Compound & Space group & Case & Method & Remark & Result & lab value \\
\hline
Fe2O(SO4)2 & C2/m & - & r2SCAN+U+rVV10 & - & bulk modulus B0 72 GPa & - \\
BaGe₂NbN₅ & P2₁2₁2₁ & - & r2SCAN meta-GGA & - & formation energy per atom -0.67 eV/atom & - \\
LaSnTaO6 & Pc & - & r2SCAN+rVV10 & - & computed minimum vertical gap between the valence and conduction bands 0.88 eV & - \\
Ni8MnAlO8(BO3)2 & Pm & - & HSE06 hybrid DFT & - & computed Eg 0.35 eV & - \\
HfRuPo & F4̄3m & - & r2SCAN meta-GGA & - & net magnetization 0.00 μB per atom & - \\
RbB₂F₇(111) slab & C2 & - & r2SCAN meta-GGA & - & γ_surf 0.11 J/m² & - \\
Ni₄Si₃B(111̄) slab & Pm & spin polarisation off & r2SCAN meta-GGA & - & γ_surf 1.66 J/m² & - \\
V₂SiSe₅ & P1̄ & - & r2SCAN+rVV10 & - & net magnetization 0.31 μB per atom & - \\
BiSnGeO₅ & P1 & - & r2SCAN+rVV10 & - & formation energy per atom -1.67 eV/atom & - \\
Sc₃PtC₄(112) slab & Immm & - & r2SCAN meta-GGA & - & γ_surf 1.32 J/m² & - \\
MgScTiS₄ & Pm & - & r2SCAN meta-GGA & the magnetic order is undecided & largest atomic magnetic moment 0.78 μ_B; volume magnetization μ0M 0.08 T & - \\
PtVSbS6 & P-1 & - & HSE06+D3 & - & largest atomic magnetic moment 1.70 μ_B; volume magnetization μ0M 0.00 T; energy change from FM to the most stable non-FM ordering -11 meV per magnetic atom & - \\
WFeBi2 & P3 & - & r2SCAN+rVV10 & - & cell volume per atom 24.7 A^3/atom & - \\
AlCr₂TiN₄ & P3m1 & - & r2SCAN meta-GGA & - & formation energy per atom -1.29 eV/atom & - \\
BiMnO(BO₃) & Pnma & - & r2SCAN+U with spin-orbit coupling & - & canting angle of the magnetic moments 0.00 °; weak moment m_WFM per magnetic atom 0.000 μ_B & - \\
FeGaAlRhO6 & P3m1 & - & HSE06 hybrid DFT & - & cell volume per atom 10.1 A^3/atom & - \\
PdGa₂O₅ & P1̄ & - & r2SCAN meta-GGA & - & cell volume per atom 10.9 A^3/atom & - \\
BaPbGe & P2/m & - & r2SCAN+rVV10 & - & net magnetization 0.00 μB per atom & - \\
Y₃AlSb₄ & Pnma & - & r2SCAN+rVV10 & - & ρ_calc 5.60 g/cc; decomposition energy (negative if stable) 166 meV per atom; cohesive energy 4.44 eV/atom; DOS at the Fermi level 0.05 per eV per atom & - \\
Mg₄Nb₂O₉ & P3̄c1 & - & r2SCAN meta-GGA & - & formation energy per atom -3.00 eV/atom & formation enthalpy -4424 kJ/mol (powder, DSC heat of reaction of MgO with Nb2O5) \\
Ag₂InAlO₄ & Pc & - & r2SCAN meta-GGA & - & formation energy per atom -1.54 eV/atom & - \\
Cu₂ZnO₂ & P2₁2₁2₁ & - & r2SCAN+rVV10 & - & cell volume per atom 12.4 A^3/atom & - \\
PtAlCrSe₄ & P2/m & - & r2SCAN+rVV10 & - & ρ_calc 6.39 g/cc; decomposition energy (negative if stable) 61 meV per atom; cohesive energy 4.22 eV/atom; DOS at the Fermi level 0.18 per eV per atom & - \\
NbCr₂C₂(001) slab & Cmcm & - & r2SCAN meta-GGA & - & γ_surf 1.91 J/m² & - \\